In2PSb [I-42d] was studied in HSE, where its lattice constant a equals 6.229 Å, its lattice constant c equals 12.36 Å, its density equals 5.295 g/cm³, its mean distance to the nearest neighbour equals 2.636 Å and its mean distance from In to its 4 nearest neighbours equals 2.696 Å. Bi4Se4I3Cl [Cm] was studied in r2SCAN+D3(BJ), where its lattice constant a equals 27.85 Å, its lattice constant b equals 4.189 Å, its lattice constant c equals 7.229 Å, its density equals 6.393 g/cm³, its mean distance to the nearest neighbour equals 2.950 Å and its β of the conventional cell equals 105.0 °. Al4N3P [P-43m] was studied in r²SCAN, where its lattice constant a equals 4.654 Å, its density equals 2.980 g/cm³ and its mean distance to the nearest neighbour equals 1.992 Å. Cu2ZnSiS4 [Pc] (+1.5% biaxial strain in the (001) plane) was studied in r²SCAN, where its lattice constant a equals 6.204 Å, its lattice constant b equals 6.465 Å, its lattice constant c equals 9.566 Å, its density equals 3.966 g/cm³, its mean distance to the nearest neighbour equals 2.214 Å and its shortest distance from Si to its first shell of neighbours equals 2.153 Å. In the lab, Cu2ZnSiS4 (Pc) shows a = 6.134 Å (synchrotron powder X-ray diffraction, on the paper's own axes). In the lab, unstrained Cu2ZnSiS4 (β, orthorhombic) shows a density of 3.981 g/cm³ (180 K, X-ray density). Au2AgIn2Sn intermetallic [P-4m2] (-1.5% (001) biaxial strain) was studied in r²SCAN, where its lattice constant a equals 4.573 Å, its lattice constant c equals 6.606 Å, its density equals 10.22 g/cm³, its mean distance to the nearest neighbour equals 2.819 Å, its shortest distance from Sn to its first shell of neighbours equals 2.816 Å and its longest distance from Sn to its first shell of neighbours equals 2.816 Å. HfZrPt2Ga4 intermetallic [Amm2] (P = 12 GPa) was studied in r²SCAN, where its lattice constant a equals 6.222 Å, its lattice constant b equals 4.162 Å, its lattice constant c equals 9.644 Å, its density equals 12.48 g/cm³, its mean distance to the nearest neighbour equals 2.536 Å and its shortest distance from Zr to its first shell of neighbours equals 2.763 Å. Within r²SCAN, AgPS [Pnma] (-1.2% (001) biaxial strain) is found to have a lattice constant a of 11.85 Å, a lattice constant b of 3.499 Å, a lattice constant c of 5.950 Å, a density of 4.601 g/cm³, a mean distance to the nearest neighbour of 2.182 Å and a shortest distance from P to its first shell of neighbours of 2.070 Å. calcium cadmium silicide (CaCdSi) [Cmcm] was studied in r²SCAN, where its lattice constant a equals 4.484 Å, its lattice constant b equals 7.759 Å, its lattice constant c equals 8.107 Å, its density equals 4.252 g/cm³, its mean distance to the nearest neighbour equals 2.820 Å and its mean distance from Cd to its 3 nearest neighbours equals 2.588 Å. lanthanum indium oxide [P63/mmc] was studied in HSE, where its lattice constant a equals 3.822 Å, its lattice constant c equals 12.33 Å, its density equals 6.424 g/cm³, its mean distance to the nearest neighbour equals 2.171 Å, its shortest distance from In to its first shell of neighbours equals 2.073 Å and its longest distance from In to its first shell of neighbours equals 2.207 Å. Within r²SCAN, calcium tungsten nitride (Ca3W2N6) [I4/mmm] (-1.2% (001) biaxial strain) is found to have a lattice constant a of 3.838 Å, a lattice constant c of 19.86 Å, a density of 6.492 g/cm³, a mean distance to the nearest neighbour of 2.041 Å, a shortest distance from W to its first shell of neighbours of 1.814 Å and a longest distance from W to its first shell of neighbours of 1.966 Å. Within HSE, copper(II) metavanadate [P-1] (under uniaxial strain of +1% in the [001] direction) is found to have a lattice constant a of 3.589 Å, a lattice constant b of 5.061 Å, a lattice constant c of 6.862 Å, a density of 3.650 g/cm³, a mean distance to the nearest neighbour of 1.719 Å and a shortest distance from V to its first shell of neighbours of 1.629 Å. Experiment gives CuV2O6 (triclinic, P-1) a = 9.168, b = 3.543, c = 6.478 Å (crystal structure determination, on the paper's own axes). tungsten diboride [R-3m] was studied in r²SCAN, where its lattice constant a equals 3.010 Å, its lattice constant c equals 20.94 Å, its density equals 12.46 g/cm³ and its mean distance to the nearest neighbour equals 1.935 Å. When WB2 (hexagonal) is measured, the density is 12.75 g/cm³. SnGe2C [R3m] was studied in r²SCAN, where its lattice constant a equals 3.781 Å, its lattice constant c equals 18.76 Å, its density equals 5.919 g/cm³, its mean distance to the nearest neighbour equals 2.164 Å, its shortest distance from Sn to its first shell of neighbours equals 2.288 Å and its longest distance from Sn to its first shell of neighbours equals 2.288 Å. Within r²SCAN, NiAu2Zn intermetallic [P4/mmm] is found to have a lattice constant a of 3.959 Å, a lattice constant c of 3.740 Å, a density of 14.67 g/cm³ and a mean distance to the nearest neighbour of 2.723 Å. Within GGA-PBEsol, CaRuRhAs2 [I-4m2] is found to have a lattice constant a of 4.090 Å, a lattice constant c of 10.54 Å, a density of 7.419 g/cm³ and a mean distance to the nearest neighbour of 2.576 Å. TaRu2Pt intermetallic [C2/m] was studied in r²SCAN, where its lattice constant a equals 5.538 Å, its lattice constant b equals 5.540 Å, its lattice constant c equals 3.845 Å, its density equals 16.28 g/cm³, its mean distance to the nearest neighbour equals 2.744 Å and its mean distance from Ta to its 12 nearest neighbours equals 2.753 Å. Within r²SCAN, TaAl intermetallic [P-6m2] is found to have a lattice constant a of 2.919 Å, a lattice constant c of 4.618 Å, a density of 10.13 g/cm³ and a mean distance to the nearest neighbour of 2.859 Å. yttrium aluminum germanide (YAl2Ge2) [P-3m1] was studied in r²SCAN, where its lattice constant a equals 4.235 Å, its lattice constant c equals 6.660 Å, its density equals 4.626 g/cm³ and its mean distance to the nearest neighbour equals 2.622 Å. In experiments on it, a = 4.205, c = 6.699 Å (diffraction). Within r2SCAN+D3(BJ), CdI2-type silicon(IV) sulfide (P = 4.5 GPa) is found to have a lattice constant a of 3.234 Å, a lattice constant c of 5.457 Å, a density of 3.099 g/cm³, a mean distance to the nearest neighbour of 2.279 Å, a shortest distance from Si to its first shell of neighbours of 2.279 Å and a longest distance from Si to its first shell of neighbours of 2.279 Å. Experiment gives SiS2 (Ibam) at ambient pressure a density of 2020 kg/m³, or 2.02 g/cm³ (298 K). FeAs2O [Pmc21] (under uniaxial strain of -2.4% in the [100] direction) was studied in r2SCAN+D3(BJ), where its lattice constant a equals 3.416 Å, its lattice constant b equals 7.439 Å, its lattice constant c equals 5.935 Å, its density equals 4.882 g/cm³, its mean distance to the nearest neighbour equals 2.017 Å and its shortest distance from O to its first shell of neighbours equals 1.868 Å. Within r²SCAN, GaAlInB2N5 [Cm] is found to have a lattice constant a of 15.49 Å, a lattice constant b of 2.947 Å, a lattice constant c of 4.298 Å, a density of 5.339 g/cm³, a mean distance to the nearest neighbour of 1.712 Å and a β of the conventional cell of 106.0 °. MgBiO3 [R-3] was studied in r²SCAN, where its lattice constant a equals 5.568 Å, its lattice constant c equals 15.05 Å, its density equals 6.936 g/cm³ and its mean distance to the nearest neighbour equals 2.074 Å. Ga2Al3P3As2 [Imm2] was studied in r²SCAN, where its lattice constant a equals 3.924 Å, its lattice constant b equals 19.62 Å, its lattice constant c equals 5.548 Å, its density equals 3.603 g/cm³ and its mean distance to the nearest neighbour equals 2.383 Å. ZnHfO3 [R3c] (-0.75% uniaxial strain along [1-100]) was studied in r²SCAN, where its lattice constant a equals 5.256 Å, its lattice constant c equals 14.36 Å, its density equals 8.421 g/cm³, its mean distance to the nearest neighbour equals 1.999 Å, its shortest distance from Zn to its first shell of neighbours equals 1.985 Å and its longest distance from Zn to its first shell of neighbours equals 1.993 Å.